Calculated properties

Task: estimate the revPBE result for TiGeN₂O (space group Cm).
Answer: harmonic mean of the directional hole effective masses 1.534 mₑ

Q: What does PBE give for manganese diselenide (MnSe₂) (space group Fd3̄m) (on the lattice of MnS2)?
A: The bulk modulus B0 is 62 GPa.
Experimentally, unstrained MnSe2 (Pa-3) has a bulk modulus of 56.1 GPa (powder, synchrotron X-ray diffraction in a diamond-anvil cell).

Task: estimate the SevenNet-0 (machine-learned potential) result for SrLaCu₁₀ (space group P6/mmm).
Answer: heat of formation -0.13 eV atom⁻¹

Task: estimate the HSE06@PBE result for GeSi₇C₈ (space group P3m1).
Answer: calculated Eg (direct) 4.370 eV

Task: estimate the PBE result for BaSnO₂S (space group P4/mmm) (remark: doubtful: it includes the strain energy of another functional's geometry).
Answer: heat of formation -1.57 eV atom⁻¹

Task: estimate the PBE result for CrZn₂Te₃ (space group Imm2) (at 1.5 GPa).
Answer: density of electronic states g(E) within roughly 0.2 eV on either side of the Fermi level 0.403 states/eV per atom, degree of spin polarisation around EF 100 % and max. atomic spin moment ms 3.602 Bohr magnetons

Task: estimate the PBEsol result for SnWO₅ (space group Cm).
Answer: bulk modulus B0 132 GPa

Task: estimate the Tersoff (force field) result for SiGe (space group P3̄m1) (+1.2% biaxial strain in the (0001) plane).
Answer: lowest optical-branch frequency at the BZ center (negative for an imaginary mode) 84.30 cm⁻¹

Task: estimate the LDA result for rock-salt hafnium mononitride.
Answer: average volume per atom 11.1 Å^3/atom
In experiments on HfN (Fm-3m), the volume is 11.53 Å³/atom (diffraction).

Task: estimate the PBEsol result for an isolated sheet of Ge₂SSe (remark: without LO-TO splitting).
Answer: highest optical phonon frequency at Γ 312 cm⁻¹

Task: estimate the PBEsol result for Ga₃PAs₂ (space group Imm2).
Answer: heat of formation -0.34 eV atom⁻¹

Task: estimate the SevenNet-0 (machine-learned potential) result for TiCo₂Al (space group P4/mmm) (-0.8% uniaxial strain along [001]).
Answer: lowest optical-branch frequency at the BZ center (negative for an imaginary mode) 114.5 cm⁻¹

Task: estimate the SevenNet-l3i5 (machine-learned potential) result for TiNbC₂ (space group P4/mmm) (+4.5% biaxial strain in the (001) plane).
Answer: strain energy 84.83 meV per atom and avg. in-plane stress (+ = tension) 25.29 GPa

Q: What does PBE give for Cu₂MgHfSe₄ (space group P3̄m1)?
A: The density of electronic states g(E) within roughly 0.2 eV on either side of the Fermi level is 0.501 states/eV per atom.

Q: What does PBE+D3(BJ) give for Nb2SSe2Te (space group P3m1) (+0.5% biaxial strain in the (0001) plane)?
A: The average volume per atom is 21.7 Å^3/atom.

Task: estimate the PBE result for B2 HfOs (+2% biaxial strain in the (111) plane).
Answer: unit-cell edge length a 3.282 Å, mass per unit volume 17.34 g/cm3, mean distance to the closest neighbouring atom 2.775 Å, shortest Os–neighbor distance in the first coordination shell 2.775 Å, maximum first-shell bond length around osmium 2.864 Å and strain component in the direction normal to (111) -1.544 %
When unstrained HfOs (CsCl type, Pm-3m) is measured, a = 3.239 Å.